Simulation summary

Crystal & Space group & Case & Theory & Remark & Volume [Å³ per atom] & experiment \\
\hline
HfSnO4 & P-4m2 & - & GGA-PBE & - & 11.8 & - \\
ordered Rb0.5K0.5Cl & P4/mmm & uniaxially strained by -2.4% along [001] & GGA-PBE & - & 29.5 & - \\
TaSiC2 & P63mc & - & GGA-PBE & - & 12.3 & - \\
TiTaVSi6 & P2 & - & AM05 & - & 13.5 & - \\
BaCaAu2Si2 & Pmm2 & uniaxially strained by -4.5% along [001] & PET-OMAD-S (machine-learned potential) & - & 23.7 & - \\
TiCu & P4/nmm & - & GGA-PBE & - & 14.5 & volume = 14.22 Å³/atom (diffraction) \\
KSrCO3F & P-6m2 & - & GGA-PBEsol & - & 15.9 & volume = 16.07 Å³/atom (293 K, diffraction) \\
Ge2Si & C2/m & - & PET-OMAD-S (machine-learned potential) & - & 21.7 & - \\
Ga3AlO6 & Cm & -1.5% uniaxial strain along [001] & GFN1-xTB (tight binding) & - & 11.0 & - \\
Sc2TaAsN4 & P-6m2 & - & GGA-PBE & - & 11.4 & - \\
zincblende copper monochloride & F-43m & ε_biax = +0.75% in the (110) plane & PBE+D3(BJ) & - & 19.3 & unstrained CuCl (F-43m): volume = 19.90 Å³/atom (diffraction) \\
IrPtNi2Si4 & Pm & ε_biax = -2% in the (100) plane & MACE-MPA-0 (machine-learned potential) & - & 13.4 & - \\
B1 lithium bromide & - & - & PBE+D3(BJ) & - & 19.5 & volume = 20.81 Å³/atom (diffraction) \\
AgCoO2 & R-3m & +1.5% uniaxial strain along [0001] & r2SCAN meta-GGA & - & 11.0 & - \\
K2HI & P4/mmm & 1 GPa & PET-OMat-S (machine-learned potential) & - & 30.2 & - \\
anti-CdI2-type dititanium monoxide & - & 6 GPa & LAK & - & 12.2 & - \\
bismuth iron oxide & R3c & - & GGA-PBEsol & not the ground state & 11.5 & volume = 12.46 Å³/atom (298 K, diffraction) \\
β-Ti3Au & - & - & SCAN & - & 16.1 & volume = 16.54 Å³/atom (diffraction) \\
zincblende zinc monosulfide & - & - & GGA-PBEsol & - & 19.4 & volume = 19.84 Å³/atom (diffraction) \\
ordered In0.5Ga0.5As & Cm & - & MACE-MPA-0 (machine-learned potential) & - & 26.7 & - \\
zincblende gallium monoarsenide & - & - & LAK & - & 23.9 & volume = 22.59 Å³/atom (diffraction) \\
Ba2AgSb & Fm-3m & ε_biax = +3% in the (001) plane & TPSS & - & 37.9 & - \\
zirconium(IV) iodide & P2/c & uniaxially strained by -1.2% along [100] & PET-OMAD-S+D3(BJ) (machine-learned potential) & - & 35.1 & - \\
TiNb2MoN4 & P3m1 & - & GGA-PBE & - & 10.4 & - \\